Computed values

tetragonal CaPd₂P₂(1 0 0) surface [I4/mmm, tetragonal], d_slab = 4.1 Å / DFT (PBE) (remark: doubtful) / electronic DOS in a window of about ±0.2 eV centered on the Fermi energy: 0.226 states/eV per atom
Mo4SeS7 [Cm] / HSE06@PBE / calculated largest spacing between adjacent energy levels near the Fermi level: 1.243 eV / calculated energy gap between occupied and unoccupied states: 1.243 eV
orthorhombic CoPtNi(0 1 0) surface [Imm2, orthorhombic], d_slab = 9.1 Å / EAM (force field) / E_surf: 2.41 J/m2
tetragonal HfTi₂N₂O(1 1 0) surface [I4mm, tetragonal], d_slab = 6.5 Å / DFT (PBEsol) / average nearest-neighbor distance: 2.068 Å / film thickness measured between the outermost atomic centers: 4.583 Å / shortest interatomic distance d_min: 1.960 Å
rhombohedral Li₄Cl₃Br(112̄0) surface [R3̄m, rhombohedral], d_slab = 7.4 Å / DFT (PBEsol) / E_vac − E_VBM: 6.24 eV
Ga2SeS, sheet / DFT (PBEsol) / average nearest-neighbor distance: 2.387 Å / z_max − z_min of the atomic positions: 4.887 Å / lattice parameter a: 3.674 Å / b: 19.05 Å / Ga–neighbour distance averaged over the 4 closest atoms: 2.417 Å
Ruddlesden–Popper KLaTiO₄ / r2SCAN meta-GGA / lattice parameter a: 3.834 Å / c-axis length: 13.51 Å / ρ_calc: 4.847 g/cc / average nearest-neighbor distance: 2.119 Å / shortest interatomic distance d_min: 1.739 Å [measured: a = 3.841, c = 13.47 Å (298 K, diffraction)]
titanium dioxide(B), neutral V_Ti center (6-fold site), in the oxygen-rich limit, using a cell of 36 atoms / r2SCAN meta-GGA (remark: doubtful: it includes the strain energy of another functional's geometry) / E_f: 6.71 eV
tetragonal HfNi₂Si₂ [I4/mmm, tetragonal], Bi_Si center, substitution level 1/10 / r²SCAN+rVV10 / electronic DOS in a window of about ±0.4 eV centered on the Fermi energy: 0.461 states/eV per atom
orthorhombic Ca₂AgSi(0 1 0) surface [Amm2, orthorhombic], d_slab = 7.8 Å / DFT (PBE) / average nearest-neighbor distance: 2.810 Å / film thickness measured between the outermost atomic centers: 6.213 Å / shortest interatomic distance d_min: 2.471 Å
orthorhombic HfWO₄(1 0 0) surface [Cmmm, orthorhombic], d_slab = 6.8 Å / r2SCAN meta-GGA / electron work function: 4.36 eV
hexagonal TiSiC₂ [P6₃mc, hexagonal] / DFT (PBE) / ΔHf: -0.12 eV atom⁻¹